Simulation summary

Bi2Ga2Te5 in P-3m1
functional: r2SCAN+D4
total magnetic moment per atom: 0.00 Bohr magnetons per atom

CaLaNi2N2 in P-4m2
functional: DFT (r2SCAN)
theoretical density: 5.77 g/cm^3
cohesive energy E_c: 5.02 eV atom⁻¹
DOS at the Fermi level: 0.207 per eV per atom

Al4BY in P6/mmm, wavelength: 250, thickness: 10
functional: PBE, from the optical spectrum
intraband plasma energy ħω_p: 4.36 eV

Cu2NaS2 in R-3m
functional: r2SCAN+rVV10
average volume per atom: 17.7 Å3/atom

BaInO3 in Pm-3m
functional: DFT (r2SCAN)
largest site-resolved magnetic moment: 0.33 Bohr magnetons
magnetization: 0.15 T
spin polarization ratio at the Fermi energy (absolute value): 100 %
energetic preference for ferromagnetism over the lowest-lying alternative ordering: 22 meV per magnetic atom

Sn2I3Br in P21/m
functional: r2SCAN+rVV10
theoretical density: 5.12 g/cm^3
decomposition energy ΔE_d (compound minus competing phases): 23 meV per atom
cohesive energy E_c: 2.71 eV atom⁻¹

NPZr2 in P63/mmc
functional: PBEsol, quasi-harmonic to first order
α_L (directional mean, 300 K, PBEsol): 6.5 10⁻⁶/K
average α_L (PBEsol, 300–1000 K): 7.5 10⁻⁶/K
average Grüneisen parameter at 300 K (PBEsol): 1.60

ordered GaPSe0.75S3.25 in P1
functional: r2SCAN+rVV10
average electron effective mass: 1.13 m0

titanium sesquioxide in Pbcn
functional: DFT (PBEsol)
formation energy from the elements: -2.91 eV atom⁻¹
expt.: Ti2O3 (R-3c): formation enthalpy = -1520 kJ/mol (298 K)

BaCrLaS4 in I4mm
functional: r2SCAN+rVV10, averaged at 300 K
average hole effective mass: 1.40 m0

manganese tetrafluoride in P4332, temperature: 300
functional: r2SCAN+U
four-phonon contribution to the total scattering rate of heat-carrying phonons at 300 K (BTE, r2SCAN+U): 18 %
r2SCAN+U BTE phonon MFP at 50% thermal conductivity accumulation at 300 K: 44.1 nm

RuSb2Sc6 in P-62m
functional: DFT (PBE)
total magnetic moment per atom: 0.00 Bohr magnetons per atom

Hg4ZrCl6 in P-31m
functional: r2SCAN+rVV10, for the best-conducting or the mean polarisation
remark: above a zero of ε1 at 2.65 eV that is too damped to count
energy of the lowest-lying plasmon mode for the most conducting or the mean polarization: 15.95 eV

I3Li in P42/mcm
functional: r2SCAN+D4
formation energy from the elements: -0.58 eV atom⁻¹

ordered Ba0.5Ca0.5TiO3 in Amm2, no spin
functional: r2SCAN+rVV10
theoretical density: 4.93 g/cm^3
cohesive energy E_c: 6.60 eV atom⁻¹

TiTcRuSb in P4mm
functional: r2SCAN+rVV10
theoretical density: 9.83 g/cm^3
decomposition energy ΔE_d (compound minus competing phases): 201 meV per atom
cohesive energy E_c: 5.60 eV atom⁻¹
DOS at the Fermi level: 0.13 per eV per atom

SbF3 in Cmcm
functional: HSE06+D3
theoretical energy gap: 4.99 eV
expt.: SbF3 (Ama2): optical gap = 4.3 eV (UV-vis-NIR absorption edge)

Al3LiPd4 in Im-3m
functional: DFT (r2SCAN)
total magnetic moment per atom: 0.00 Bohr magnetons per atom

PdSiS in Pca21
functional: hybrid DFT (HSE06)
theoretical minimum vertical gap between the valence and conduction bands: 1.32 eV

Li7CaGe2 in R-3m
functional: DFT (r2SCAN)
total magnetic moment per atom: 0.12 Bohr magnetons per atom

O5Sr2Ti2 in P4/mmm
functional: DFT (r2SCAN)
minimum plasma energy over polarizations: 2.12 eV
flat-surface solar absorptance: 68 %
−ε′/ε″ (633 nm): 0.00
reflectance at 633 nm: 30 %
visible light transmittance of a film 10 nm thick: 93 %
difference in %R between polarizations (λ = 633 nm): 60 points

SrPt2As2 in P21/c
functional: DFT (r2SCAN)
average volume per atom: 20.0 Å3/atom

scheelite-type silver perrhenate
functional: r2SCAN, of the electrons alone, at long wavelengths
real part of the refractive index: 2.068
birefringence: 0.002

F5NiRb2 in P4/mmm
functional: r2SCAN+U
shear modulus of elasticity: 16 GPa
elastic modulus: 41 GPa

CaCs2H6Sn in P4mm
functional: G0W0 with spin-orbit coupling
theoretical energy gap: 1.00 eV

NiAs-type manganese(II) telluride
functional: hybrid DFT (HSE06)
theoretical energy gap: 1.37 eV
expt.: band gap = 1.3 eV (approximate)

IrLu2Mg2 in I4/mmm
functional: r2SCAN+rVV10
remark: the magnetic order is undecided
largest site-resolved magnetic moment: 0.30 Bohr magnetons
magnetization: 0.03 T
spin polarization ratio at the Fermi energy (absolute value): 11 %

Rb2P2S6 in Immm
functional: HSE06+D3
theoretical energy gap: 2.73 eV

Ba2O6PdTi in Fm-3m
functional: r2SCAN+rVV10
average volume per atom: 12.7 Å3/atom

MgRhSeCl3 in P21/m
functional: r2SCAN+rVV10
average electron effective mass: 1.37 m0

NNdO2Ti in P21/c, no spin
functional: DFT (r2SCAN)
remark: 4f levels left out
theoretical energy gap: 0.00 eV

H2HgSc2 in I4/mmm
functional: DFT (PBEsol)
formation energy from the elements: -0.72 eV atom⁻¹